Computed values

Crystal	Space group	Case	Theory	Result	measured
C$_{27}$H$_{22}$N$_{2}$O	P$\bar{1}$, No. 2	at 1 GPa	rVV10	calculated smallest direct gap 1.916 eV	-
MnFeSn	Pnma, No. 62	-	HSE06	net moment 2.28 μB/atom	-
SnTi$_{3}$C$_{2}$Se$_{2}$	P3m1, No. 156	-	r2SCAN	lattice constant a 3.318 Å; lattice constant c 13.12 Å; density 5.899 g/cm³; mean distance to the nearest neighbour 2.317 Å; shortest distance from Sn to its first shell of neighbours 2.508 Å; longest distance from Sn to its first shell of neighbours 2.508 Å	-
Hf6SnBi2	P-62m	-3% uniaxial strain along [0001]	HSE06	calculated band gap 0.00 eV	-
Cs2NaFeClF5	I4mm	-	r2SCAN	net moment 0.50 μB/atom	-
NiFe	Pm$\bar{3}$m, No. 221	-	r²SCAN+SOC	net moment 1.91 μB/atom	Fe0.5Ni0.5 (alloy, Fm-3m): saturation moment per atom = 1.65 μB (magnetisation)
In3HfRh8	P3m1	-	HSE06	calculated band gap 0.00 eV	-
Cr3FeS4	I-42m	on the lattice of Cu3FeS4	PBEsol+DMFT	largest lasting moment of a d shell in the paramagnet 3.121 μB; largest instantaneous moment of a d shell 3.466 μB	-
cherepanovite (rhodium monoarsenide)	-	-0.8% uniaxial strain along [001]	PBEsol	density of states within about 0.2 eV of the Fermi level 0.474 states/eV per atom; energy relative to the unstrained cell 0.486 meV/atom; uniaxial stress, positive in tension -1.225 GPa	-
TiFePt$_{2}$	I4/mmm, No. 139	-	HSE06	elastic constant C13 147.3 GPa; elastic constant C33 368.0 GPa; elastic constant C44 120.0 GPa; largest spin moment on one atom 3.399 μB; Poisson's ratio (Hill average) 0.287; longitudinal speed of sound in a polycrystal 5.014 km/s	-
TaW$_{3}$S$_{5}$Se$_{3}$	Cm, No. 8	+2% biaxial strain in the (100) plane, other dimensions held	GFN1-xTB (tight binding)	calculated band gap 0.00 eV	-
YRu₃AlBi	P6̄m2	-	HSE06	density of states within about 0.2 eV of the Fermi level 0.482 states/eV per atom; spin polarisation near the Fermi level -28.10 %; largest spin moment on one atom 0.579 μB	-
CoBiS$_{3}$	C2/m, No. 12	-	LDA	volume 20.5 Å³/atom	-
SnWO$_{5}$	C2, No. 5	+3% uniaxial strain along [010]	MS2	hole mass (harmonic mean over directions) 3.088 m_e	-
Co$_{3}$Pt$_{5}$	P4/mmm, No. 123	-	r2SCAN	net moment 1.01 μB/atom	-
NbW3S3Se5	P3m1	at 1 GPa	GFN1-xTB (tight binding)	volume 17.5 Å³/atom	-
Ca4Pd3Zn	Pmm2	-	SevenNet-0 (machine-learned potential)	bulk modulus 43 GPa	-
CdPb$_{3}$Zn$_{4}$Se$_{8}$	P3m1, No. 156	on the lattice of CdHg3Zn4Se8	PBEsol	calculated smallest direct gap 1.040 eV	-
Al2SeS	-	sheet, on the lattice of Ga2SeS	r2SCAN	ionization energy 6.17 eV	-
KCO2H	Cmcm	-1% biaxial strain in the (100) plane	optPBE-vdW	energy relative to the unstrained cell 0.518 meV/atom; mean in-plane stress, positive in tension -0.347 GPa	-
Nb$_{5}$Ta	P$\bar{6}$2m, No. 189	-	r²SCAN-L	energy of formation 0.29 eV/atom	-
RuIrCo	P3m1, No. 156	at 8 GPa	PBEsol	net moment 0.47 μB/atom	-
Ba$_{2}$ReNiO$_{6}$	Fm$\bar{3}$m, No. 225	-	PBEsol+SOC	net moment 0.21 μB/atom	saturation moment per atom = 0.1 μB
Ti2GaN	P63/mmc	-0.8% uniaxial strain along [1-100]	PBEsol	density of states within about 0.2 eV of the Fermi level 0.404 states/eV per atom; energy relative to the unstrained cell 0.692 meV/atom; uniaxial stress, positive in tension -2.276 GPa	-